Al3Co2Ir (P4/mmm, #123) | MACE-MPA-0 (machine-learned potential) | bulk modulus 210 GPa
herzenbergite (SSn), -2.25% strain applied along the [010] axis | r²SCAN | theoretical smallest direct gap 1.495 eV; vs lab value: unstrained SSn (orthorhombic layered Pmcn, Pnma): smallest direct gap = 1.29 eV (300 K, polarised photoluminescence)
Ag2S3Si (Cc, #9), external pressure of 8 GPa | r²SCAN | static permittivity 10
Y3Ir2Au (P4/mmm) | PBEsol | density of states within about 0.2 eV of the Fermi level 0.555 states/eV per atom | Drude plasma energy (mean over directions) 5.106 eV | Drude plasma energy (in the basal plane) 5.202 eV | Drude plasma energy (along c) 4.909 eV | resistivity times mean free path, ρλ (mean over directions) 12.16 10⁻¹⁶ Ω m² | resistivity times mean free path, ρλ (in the basal plane) 11.17 10⁻¹⁶ Ω m²
ordered Sr1.5Ca0.5Bi3 (C2, #5) | r²SCAN | volume 35 Å³/atom
C5Si4Ti (I-4, #82) | revTPSS | volume 11 Å³/atom
BrF5 (Cmc21, #36) | rVV10 (remark: doubtful: it relaxed to a cell whose proportions differ from the given one's by over 8%) | theoretical smallest direct gap 3.079 eV
W4Ti2C3Si3 (P3m1) | PBEsol | energy of formation -0.2 eV/atom